Calculated properties

At the PBE level, Ru3Al (space group Immm) shows a formation enthalpy of -0.14 eV per atom.
At the optB88-vdW level, Fe5Cu4Pt (space group P4/mmm) (remark: doubtful: it includes the strain energy of another functional's geometry) shows a formation enthalpy of 0.12 eV per atom.
According to PET-OMat-S (machine-learned potential), WMo2ReS8 (space group P3m1) (remark: doubtful: it includes the strain energy of another functional's geometry) has a formation enthalpy of -0.70 eV per atom.
At the r2SCAN level, CuZnAlBi2 (space group Pmmm) shows a formation enthalpy of 0.34 eV per atom.
Experimentally, PdS2 (Pbca) has a formation enthalpy of -78.21 kJ/mol (298 K, experimental value quoted from the compilation of Kubaschewski et al.). According to PET-MAD-S 1.6 (machine-learned potential), PdS2 (space group P-3m1) (remark: doubtful: it includes the strain energy of another functional's geometry) has a formation enthalpy of -0.23 eV per atom.
According to PBEsol, Y5GaN6 (space group P-6m2) has a formation enthalpy of -1.40 eV per atom.
According to SCAN, W3NbSe2Te6 (space group Pm) (remark: doubtful: it includes the strain energy of another functional's geometry) has a formation enthalpy of -0.26 eV per atom.
At the PBE level, NaLaTi2O6 (space group P4/mmm) (remark: doubtful: it includes the strain energy of another functional's geometry) shows a formation enthalpy of -3.02 eV per atom.
At the rev-vdW-DF2 level, Ge2Al2Se5 (space group P-3m1) shows a formation enthalpy of -0.56 eV per atom.
At the rev-vdW-DF2 level, Ge4S2SeTe (space group Pm) shows a formation enthalpy of -0.24 eV per atom.
At the PBE+U level, CaLaNi2O5 (space group P4/mmm) shows a formation enthalpy of -2.23 eV per atom.
At the PBE+D3 level, Si2GeSb4 (space group P2_1/m) (remark: doubtful: it includes the strain energy of another functional's geometry) shows a formation enthalpy of 0.39 eV per atom.
At the PBE level, TaSiGe2 (space group R3m) (remark: doubtful: it includes the strain energy of another functional's geometry) shows a formation enthalpy of 0.60 eV per atom.
In experiments on FePt3 (Pm-3m), the formation enthalpy is -82.6 kJ/mol (give or take 0.024). According to revPBE, L12 FePt3 (space group Pm-3m) (remark: not the ground state) has a formation enthalpy of -0.23 eV per atom.
According to BLYP, ThPb (space group R-3m) has a formation enthalpy of -0.17 eV per atom.
As measured, ZrO2 (phase not stated) has a formation enthalpy of -1097.5 kJ/mol (298 K). According to LDA, ZrO2 (space group P4_2/nmc) (remark: doubtful: it includes the strain energy of another functional's geometry) has a formation enthalpy of -3.83 eV per atom.